We ran PET-OMAD-S (machine-learned potential) on HfZr3Si4 [Pmm2] (remark: without LO-TO splitting) and found that its top optical phonon is 362 cm-1.
We ran rev-vdW-DF2 on zinc blende BrCu (+3% (001) biaxial strain) (remark: without LO-TO splitting) and found that its top optical phonon is 130 cm-1. In the lab, unstrained BrCu (F-43m) shows a highest zone-centre phonon of 135 cm⁻¹ (77 K, inelastic neutron scattering).
We ran LDA on Co₂P [Fm-3m, no. 225] (remark: without LO-TO splitting) and found that its top optical phonon is 430 cm-1.
We ran PBEsol on HgNi [Pm-3m, no. 221] (remark: without LO-TO splitting) and found that its top optical phonon is 185 cm-1.